Simulation summary

| formula | symmetry | system | theory | result |
|---|---|---|---|---|
| In2BiP | I-42d | - | HSE06+D3 | calculated energy band gap 0.00 eV |
| tetragonal rubidium sodium sulfide RbNaS | P4/nmm, tetragonal | - | r2SCAN+rVV10 | highest AO figure of merit for longitudinal acoustic waves 2.09 10⁻¹⁵ s³/kg; max. Brillouin FOM (n⁷p²/ρv) 65.5 10⁻⁹ m² s/kg; pressure coefficient of the mean refractive index 5.32 10⁻³ per GPa; highest photoelastic stress coefficient 9.00 per TPa |
| CsCuMgS2 | I-4m2 | bands: hse06, direction: fastest, kelvin: 300, field: 100, length: 50 | ensemble Monte Carlo (on r2SCAN's valleys corrected by HSE06) | peak electron drift velocity 1.11 10⁷ cm/s; electric field to reach 90% of the maximum electron drift velocity 99 kV/cm; field strength at which the electron drift velocity v_d peaks 140 kV/cm; relative decrease in electron velocity between the peak-velocity field and twice that field 25 %; v_drift (electrons, F = 100 kV/cm) 1.01 10⁷ cm/s; mean electron energy ⟨E⟩ (F = 100 kV/cm) 0.145 eV |
| PbZrO4 | P2/c | temperature: 300, grain: 20 | r2SCAN meta-GGA | lattice thermal conductivity κ_L in the c direction at 300 K from the phonon BTE with the r2SCAN functional 10.37 W/m·K |
| monoclinic silver gold oxide AgAuO2 | C2/m, monoclinic | - | r2SCAN meta-GGA | V/N 14.5 Å³/atom |
| orthorhombic barium magnesium silicide BaMg4Si2 | Cmmm, orthorhombic | (151) face | r2SCAN meta-GGA | surface energy per unit area 0.77 J m⁻² |
| tetragonal ThAsTe | P4/nmm, tetragonal | - | r2SCAN+rVV10 | total magnetic moment per atom 0.00 μB/atom |
| Rb3In2As2 | Immm | - | r2SCAN+rVV10 | ΔE_f -0.49 eV atom⁻¹ |
| orthorhombic gadolinium titanium oxide GdTiO3 | Pnma, orthorhombic | - | r2SCAN+rVV10 | ΔE_f -3.56 eV atom⁻¹ |
| SrCa3O4 | Pm-3m | - | HSE06 hybrid DFT | calculated energy band gap 5.02 eV |
| MnV2O5 | Cmcm | - | HSE06 hybrid DFT | largest atom-resolved magnetic moment 4.14 Bohr magnetons; J_s 0.00 T; FM stabilisation energy against the most favourable competing order -12 meV per magnetic atom |
| monoclinic SrSeO4 | P2_1/c, monoclinic | - | r2SCAN meta-GGA | lattice thermal conductivity κ_a at 300 K from r2SCAN BTE calculations 1.71 W/m·K; phonon thermal conductivity along b at 300 K from r²SCAN Boltzmann transport calculations 1.50 W/m·K; lattice thermal conductivity κ_L in the c direction at 300 K from the phonon BTE with the r2SCAN functional 1.60 W/m·K; thermal-conductivity-weighted median phonon mean free path at 300 K from r2SCAN BTE calculations 8.3 nm; directionally averaged lattice thermal conductivity κ_l at 300 K for a monoisotopic composition (Peierls–Boltzmann equation, r2SCAN) 1.54 W/m·K; proportion of heat-carrying phonon scattering due to four-phonon interactions in an r2SCAN BTE calculation at 300 K 20.4 % |
| rhombohedral neodymium molybdenum selenide NdMo6Se8 | R-3, rhombohedral | - | DFT (PBEsol) | lowest plasma frequency ω_p along any direction 1.18 eV; maximum plasma frequency over all directions 1.85 eV; rms Fermi velocity 1.89 10⁵ m/s; bulk resistivity times mean free path, ρ_0λ 47.4 10⁻¹⁶ Ω m²; resistivity–mean free path product along the most favorable axis 27.4 10⁻¹⁶ Ω m²; resistivity scaling figure of merit ρ_0 × λ (worst axis) 74.4 10⁻¹⁶ Ω m² |
| monoclinic CrPTe3 | C2/m, monoclinic | - | r2SCAN+rVV10 | V/N 27.4 Å³/atom |
| rhombohedral Na-Zn-Al compound Na2Zn3Al | R-3m, rhombohedral | - | r2SCAN, with a core hole | mean Al 2p3/2 BE (with core hole) 72.18 eV; ΔE_B of Al 2p3/2 (max − min over sites) 0.00 eV |
| Os | P63/mmc | - | time-dependent r2SCAN | main EELS peak energy (TDDFT) 31.8 eV |
| defect chalcopyrite ZnGa2S4 | I-4 | - | r2SCAN+rVV10 | ΔE_f -0.89 eV atom⁻¹ |
| hexagonal barium zinc germanide Ba2Zn6Ge3 | P-62m, hexagonal | - | isotropic Eliashberg theory in PBEsol | isotropic Migdal–Eliashberg critical temperature 0.9 K |
| monoclinic scandium titanium nitride Sc5TiN6 | C2/m, monoclinic | - | anisotropic Eliashberg theory in r2SCAN | anisotropic Migdal–Eliashberg critical temperature T_c calculated with r²SCAN 0.0 K |
| Heusler Cu2ZrAl | Fm-3m, cubic | pH: 7 | a Pourbaix diagram (r2SCAN, with tabulated energies of ions and oxides) | ΔG_pbx (pH 7, 1.23 V) 5.05 eV atom⁻¹; fraction of atoms, not counting oxygen and hydrogen, that pass into solution or the gas phase at pH 7 and a potential of 1.23 V 0.00 %; V(O-containing solid products)/V(parent) at pH 7, E = 1.23 V 2.1 |
| tetragonal KNaLaTaO5 | P4/nmm, tetragonal | - | r2SCAN+rVV10 | ΔE_f -3.04 eV atom⁻¹ |
| rhombohedral ordered Cd0.8Zn0.2Se | R3m, rhombohedral | - | AMSET without the carriers' screening of phonons (r2SCAN's bands fitted to HSE06's, with spin-orbit coupling) | polar optical phonon (POP) fraction of intrinsic electron scattering at 900 K 96 %; AMSET n-type PF_best/PF_worst at 900 K and the optimal doping for the best axis 1.0; maximum n-type power factor along the best axis at 900 K (AMSET) 4.7 μW/(cm K²); electrical conductivity σ calculated with AMSET for 10¹⁹ cm⁻³ electron doping at 900 K 129 S/cm; electron mobility at n = 10¹⁹ cm⁻³ and 900 K (AMSET) 81 cm2/V·s |
| tetragonal Ag2ZnSiTe4 | I-4, tetragonal | - | r2SCAN's bands fitted to HSE06's (with spin-orbit coupling) | HSE06 band gap of the underlying bands, including spin–orbit coupling 1.38 eV |
| tetragonal Mg-In compound Mg8In | I4/mmm, tetragonal | - | r2SCAN meta-GGA | ΔE_f -0.04 eV atom⁻¹ |